{"formula": "Ag2MnTlF7", "sg": "Imma", "xc": "PBE+U", "heat of formation [eV/atom]": -2.04}
{"formula": "ordered HgS₀.₅Se₀.₅", "sg": "P3m1, no. 156", "case": "(0001) biaxial strain, ε∥ = +2.4%, ε⊥ = 0", "xc": "PBE", "E_strained − E_unstrained [meV/atom]": 10.29, "⟨σ∥⟩ (tension positive) [GPa]": 2.265}
{"formula": "ordered Ga₀.₅Al₀.₅", "sg": "R-3m, no. 166", "case": "applied [1-100]–[0001] shear of +1.5%", "xc": "LDA", "mean density of states in a window of roughly ±0.2 eV centred on EF [states/eV per atom]": 0.393, "mean Fermi velocity ⟨vF⟩ [10⁵ m/s]": 14.25, "E_strained − E_unstrained [meV/atom]": -0.004, "tangential stress [GPa]": -0.004}
{"formula": "Al₃PAs₂", "sg": "Imm2, no. 44", "case": "-1.5% [010] uniaxial strain", "xc": "PBEsol", "static dielectric constant ε0": 11.2}
{"formula": "ordered BeIr₂Ga₀.₅Al₀.₅", "sg": "R-3m, no. 166", "case": "(0001)-plane biaxial strain: -0.8%", "xc": "LDA", "mean density of states in a window of roughly ±0.2 eV centred on EF [states/eV per atom]": 0.275}
{"formula": "NbSnS₄", "case": "sheet, uniaxial strain of +1.5% in the sheet plane, transverse to the shortest primitive vector", "xc": "r2SCAN", "mean density of states in a window of roughly ±0.2 eV centred on EF [states/eV per atom]": 0.429}
{"formula": "NbSnSe₄", "case": "sheet", "xc": "PBEsol", "⟨dNN⟩ [angstrom]": 2.612, "out-of-plane distance between the outermost atoms [angstrom]": 3.150, "cell parameter a [angstrom]": 3.573, "unit cell dimension b [angstrom]": 6.724, "⟨d⟩ from the Nb site to its 6 NNs [angstrom]": 2.595}
{"formula": "MnSe", "sg": "P6₃/mmc, no. 194", "xc": "revPBE", "remark": "not the ground state", "volume [Å³/atom]": 20.5, "lab value": "MnSe (P63mc): volume = 24.70 Å³/atom (diffraction)"}
{"formula": "ordered GaP₀.₅As₀.₅", "sg": "Pm, no. 6", "case": "Pm-type order, 44% pairs of dissimilar atoms", "xc": "LDA", "mass per unit volume [g/cm3]": 4.892, "⟨dNN⟩ [angstrom]": 2.364, "cell parameter a [angstrom]": 6.736, "unit cell dimension b [angstrom]": 3.892, "unit-cell parameter c [angstrom]": 9.530, "lattice angle β of the conventional cell [°]": 90.02}
{"formula": "hcp Ta", "xc": "PBE", "mean density of states in a window of roughly ±0.2 eV centred on EF [states/eV per atom]": 1.291, "mean Fermi velocity ⟨vF⟩ [10⁵ m/s]": 4.805}
{"formula": "chalcopyrite MgSiP₂", "sg": "I-42d, no. 122", "case": "uniaxial [001] strain of +1.6%, laterally clamped", "xc": "PBEsol", "⟨dNN⟩ [angstrom]": 2.332, "smallest first-neighbour distance of phosphorus [angstrom]": 2.259, "maximum first-shell bond length around phosphorus [angstrom]": 2.259}
{"formula": "berlinite AlPO₄", "sg": "P3₂21, no. 154", "case": "5 GPa", "xc": "MACE-MPA-0+D3(BJ) (machine-learned potential)", "volume [Å³/atom]": 11.5, "lab value": "AlPO4 (P3121) at ambient pressure: volume = 12.86 Å³/atom (diffraction)"}
{"formula": "ordered Mg₀.₄Cd₀.₂Zn₀.₄O", "sg": "R3m, no. 160", "case": "(10-10)-plane biaxial strain: +1.5%", "xc": "PET-OMAD-S (machine-learned potential)", "volume [Å³/atom]": 12.8}
{"formula": "Cs2TiF6", "sg": "P-3m1", "case": "+2.4% uniaxial strain along [1-100], other dimensions held", "xc": "r2SCAN", "⟨dNN⟩ [angstrom]": 2.165, "smallest first-neighbour distance of fluorine [angstrom]": 1.885, "maximum first-shell bond length around fluorine [angstrom]": 1.887}
{"formula": "Pb₆SnTe₇", "sg": "R-3, no. 148", "xc": "PBEsol", "remark": "doubtful", "mh* (harmonic average over directions) [m_0]": 0.088}
{"formula": "Zn3STe2", "sg": "P3m1", "xc": "r2SCAN", "theoretical E_gap [eV]": 0.90}